Calculated properties

Within r2SCAN+D3(BJ), orthorhombic BiSbS3 [Pmn21, No. 31] is found to have a lattice parameter along the a axis of 3.910 Å, a b-axis length of 11.47 Å, a length of lattice vector c of 11.10 Å, a mass density of 5.696 g/cc and a nearest-neighbor distance averaged over all atoms of 2.567 Å.

Within DFT (PBEsol), orthorhombic CaYAgSSe2 [Cmcm, No. 63] (remark: without LO-TO splitting) is found to have a highest phonon wavenumber at q = 0 (without LO–TO splitting) of 255 cm⁻¹.

TiCoZn [Cmcm] (on the lattice of ZrCoZn) was studied in r2SCAN meta-GGA, where its calculated E_g equals 0.00 eV.

Within r2SCAN meta-GGA, orthorhombic Hf3Au6Zn2Ga [Immm, No. 71] (at the lattice parameters of Hf3Rh6Zn2Ga) is found to have a DOS within ~0.4 eV of E_F of 0.265 states/eV per atom.

monoclinic Sc2InAl3As6 [Pm, No. 6] was studied in PET-OMat-S (machine-learned potential), where its lowest optical-branch frequency at the BZ center (negative for an imaginary mode) equals 30.84 cm⁻¹.

Within HSE06 hybrid DFT, tetragonal Mg5Au [P4/mmm, No. 123] (remark: without LO-TO splitting) is found to have a highest phonon wavenumber at q = 0 (without LO–TO splitting) of 247 cm⁻¹.

monoclinic CsKCd2OSe2 [Cm, No. 8] was studied in DFT (PBEsol), where its V/N equals 27.0 Å³/atom.

Within HISS, BaSr3O4 [Pm-3m] (+2% biaxial strain in the (001) plane, other dimensions held) is found to have a calculated minimum direct band gap of 4.538 eV, a strain-induced change in total energy of 9.385 meV per atom and a mean in-plane stress σ_∥ (positive = tensile) of 3.924 GPa.

tetragonal Fe5SiAs [P4/mmm, No. 123] (-3% isotropic strain within the (001) plane) was studied in PBEsol+SOC, where its net spin moment equals 1.29 Bohr magnetons per atom.

Within r2SCAN meta-GGA, La3YO6 [Cm] is found to have an average nearest-neighbor distance around Y (CN = 7) of 2.445 Å and an average nearest-neighbor distance around La (CN = 7) of 2.516 Å.

orthorhombic MgZnCd2Te4 [Amm2, No. 38] was studied in DFT (PBEsol), where its formation energy from the elements equals -0.49 eV/atom.

Rb3WO3F3 [R3] (on the lattice of K3WO3F3) was studied in r2SCAN meta-GGA (remark: without LO-TO splitting), where its highest phonon wavenumber at q = 0 (without LO–TO splitting) equals 947 cm⁻¹.

Within rev-vdW-DF2, monoclinic Sr2PbSnO6 [P21/c, No. 14] (pressure: 12 GPa) is found to have a calculated minimum direct band gap of 1.902 eV.

Within DFT (PBEsol), cubic Ni2GaAl [Fm-3m, No. 225] is found to have a DOS within ~0.2 eV of E_F of 0.423 states/eV per atom, an avg. Fermi velocity v_F of 7.166 10⁵ m/s, an unscreened plasma energy averaged over polarisation directions of 7.268 eV and a ρ × λ (directional average) of 7.152 10⁻¹⁶ Ω m².

Within r2SCAN meta-GGA, orthorhombic Sr2RuRhFe2Si4 [C222, No. 21] is found to have a calculated E_g of 0.00 eV.

Within DFT (PBEsol), cubic Mn3Si (trimanganese silicide) [Pm-3n, No. 223] is found to have a DOS within ~0.2 eV of E_F of 1.392 states/eV per atom, a spin polarisation near the Fermi level of 36.07 %, a shear modulus (VRH average) of 114.8 GPa, a Hill Young's modulus E_H of 301.8 GPa, an elastic tensor component C11 of 450.8 GPa and an elastic tensor component C12 of 179.7 GPa.

Within PET-MAD-S 1.6 (machine-learned potential), Pb2Cd2S3Te [Cm] (+0.8% uniaxial strain along [010]) is found to have a V/N of 26.1 Å³/atom.

Within DFT-LDA, orthorhombic MgScPt [Cmcm, No. 63] is found to have a DOS within ~0.2 eV of E_F of 0.645 states/eV per atom.

Mg2CdZn2Te5 [I-4m2] was studied in PET-OMAD-S (machine-learned potential), where its lowest optical-branch frequency at the BZ center (negative for an imaginary mode) equals 33.18 cm⁻¹, its κ_l,avg (300 K) equals 5.865 W/(m·K), its κ_ph(300 K) perpendicular to the c axis equals 6.865 W/(m·K) and its mean phonon thermal conductivity κ_ph at 300 K, excluding phonon-isotope scattering equals 6.004 W/(m·K).

α-ditantalum carbide [P-3m1, No. 164] was studied in DFT-LDA, where its DOS within ~0.2 eV of E_F equals 0.249 states/eV per atom.

cubic PoO2 (polonium(IV) oxide) [Fm-3m, No. 225] (+3% isotropic strain within the (001) plane) was studied in r2SCAN meta-GGA, where its V/N equals 14.1 Å³/atom. Measurements on unstrained PoO2 (Fm-3m) find a volume of 15.33 Å³/atom (diffraction).

cubic Rb2ZrBr6 [Fm-3m, No. 225] was studied in r2SCAN meta-GGA, where its lattice parameter along the a axis equals 10.77 Å, its mass density equals 3.943 g/cc and its nearest-neighbor distance averaged over all atoms equals 2.894 Å.

Ti3C [Cmmm] was studied in HSE06 hybrid DFT (remark: without LO-TO splitting), where its highest phonon wavenumber at q = 0 (without LO–TO splitting) equals 718 cm⁻¹.

Within r2SCAN+SOC, VPt [P4/mmm] is found to have a V/N of 14.0 Å³/atom. In experiments on VPt (P4/mmm), the volume is 14.08 Å³/atom (diffraction).